{"compound": "triclinic C3H3N3S3", "space_group": "#2", "system": "pressure: 1 GPa", "observed": "C3H3N3S3 (P-1) at ambient pressure: volume = 13.54 Å³/atom (173 K, diffraction)", "method": "r²SCAN+D3(BJ)", "volume [Å³ per atom]": 13}
{"compound": "tetragonal HfP2Sc", "space_group": "#123", "method": "r2SCAN meta-GGA", "volume [Å³ per atom]": 18}
{"compound": "monoclinic Hf2OZr", "space_group": "#9", "system": "biaxially strained by +0.5% in the (001) plane", "method": "HISS", "volume [Å³ per atom]": 18}
{"compound": "tetragonal Al2AuGeSr", "space_group": "#107", "method": "DFT (PBEsol)", "volume [Å³ per atom]": 21}
{"compound": "Mg3LiHg2", "space_group": "P4/mmm", "method": "r2SCAN meta-GGA", "volume [Å³ per atom]": 20}
{"compound": "hexagonal CoFe3Nb2", "space_group": "#194", "system": "pressure: 12 GPa", "method": "MS-PBEl", "remark": "doubtful", "volume [Å³ per atom]": 12}
{"compound": "trigonal C6Nb2Si3W", "space_group": "#156", "method": "PET-OMAD-S (machine-learned potential)", "volume [Å³ per atom]": 12}
{"compound": "V2CoNiSi2", "space_group": "P-4m2", "system": "-1% biaxial strain in the (001) plane", "method": "DFT (PBEsol)", "volume [Å³ per atom]": 13}
{"compound": "rhombohedral BC3Ga4V8", "space_group": "#160", "system": "biaxially strained by -1.6% in the (0001) plane", "method": "DFT (PBEsol)", "volume [Å³ per atom]": 12}
{"compound": "rhombohedral C7Si5V2", "space_group": "#160", "method": "r2SCAN meta-GGA", "volume [Å³ per atom]": 11}
{"compound": "rhombohedral La2MgO6Pb", "space_group": "#148", "method": "HSE06 hybrid DFT", "volume [Å³ per atom]": 13}
{"compound": "cubic Ru2SiTi", "space_group": "#225", "system": "+0.5% uniaxial deformation along [110]", "method": "r2SCAN meta-GGA", "volume [Å³ per atom]": 13}